Simulation summary

Within DFT-r2SCAN, tetragonal Fe2 Sn1 U2 (P4/mbm) is found to have an atomic volume of 18.8 Å^3/atom. Measurements on it find a volume of 18.34 Å³/atom (diffraction).

BaB2O4 (P21/c) was studied in G₀W₀@r²SCAN, before the exciton, where its theoretical G₀W₀ quasiparticle gap (excitonic effects neglected) equals 8.46 eV.

Li6Dy4S9 (R3m) was studied in DFT-r2SCAN, where its formation energy per atom equals -2.00 eV atom⁻¹.

tetragonal Ag2 F6 Tc1 (P42/mnm) was studied in DFT-r2SCAN, where its maximum spin polarization of the current over all directions equals 0.0 %, its maximum altermagnetic splitting ΔE_max equals 0.00 eV, its average altermagnetic spin splitting equals 0.000 eV and its stabilization energy of the best altermagnetic state over the best non-altermagnetic state equals -0.2 meV per magnetic atom.

cubic Ba1 K1 O6 W1 Y1 (F-43m) was studied in DFT-r2SCAN, where its formation energy per atom equals -3.00 eV atom⁻¹.

rhombohedral Cd1 Mg1 Te2 (R3m) was studied in r²SCAN+rVV10, where its formation energy per atom equals -0.77 eV atom⁻¹.

Within DFT-r2SCAN, hexagonal Fe2 Ge4 Li1 Pd6 (P6/mmm) is found to have a mass density of 8.39 g cm⁻³, a decomposition energy (negative if stable) of 285 meV/atom, an E_coh per atom of 4.08 eV atom⁻¹ and a density of states at the Fermi level of 0.60 per eV per atom.

hexagonal As1 Bi1 Zr2 (P63/mmc) was studied in DFT-r2SCAN, where its shear modulus G equals 60 GPa and its elastic modulus (E) equals 152 GPa.